First-principles data

Task: estimate the PET-MAD-S 1.6+D3(BJ) (machine-learned potential) result for C₆H₆O₇ (P2₁2₁2₁) (1 GPa).
Answer: atomic volume 8.8 Å³/atom
When C6H6O7 (P212121) at ambient pressure is measured, the volume is 9.64 Å³/atom (292 K, diffraction).

Q: What does rVV10+SOC give for RhCo₄ (I4/m)?
A: The net magnetic moment μ is 1.48 Bohr magnetons per atom.

Q: What does WC give for NaCl-type chromium monocarbide?
A: The net magnetic moment μ is 0.32 Bohr magnetons per atom.

Task: estimate the HSE06 result for CoAu₇ (Fm-3m) (remark: not the ground state).
Answer: atomic volume 17.1 Å³/atom

Task: estimate the MACE-MPA-0 (machine-learned potential) result for Ti₂Nb₂WRu₃ (I4mm).
Answer: aggregate shear-wave velocity VS 2.821 km s⁻¹ and Debye temperature derived from elastic moduli 376.3 K

Q: What does r²SCAN+D4 give for Sb₄O₂S₂TeSe (P-1) (P-1 site ordering, fraction of unlike pairs = 100%) (remark: doubtful: it includes the strain energy of another functional's geometry)?
A: The energy difference ΔE with respect to the Cm ordered configuration is 1.581 meV/atom.

Q: What does r²SCAN give for AgVI₄ (C2)?
A: The net magnetic moment μ is 0.00 Bohr magnetons per atom.

Task: estimate the PBEsol result for Hg₂Mg₅S₄Se₃ (R3m).
Answer: atomic volume 24.9 Å³/atom

Task: estimate the r²SCAN result for Mo₂Cr₂C₃ (C2/m) (-0.75% strain applied along the [010] axis).
Answer: maximum first-shell bond length around carbon 2.180 Å and mean transverse strain ε_trans 0.173 %

Q: What does PBEsol give for InBPSb (P222₁)?
A: The atomic volume is 21.0 Å³/atom.

Q: What does OFR2 give for TiNb₃CN₃ (P3m1)?
A: The electronic DOS in a window of about ±0.2 eV centered on the Fermi energy is 0.433 states/eV per atom.

Task: estimate the WC result for MgScZr (I4mm).
Answer: atomic volume 22.6 Å³/atom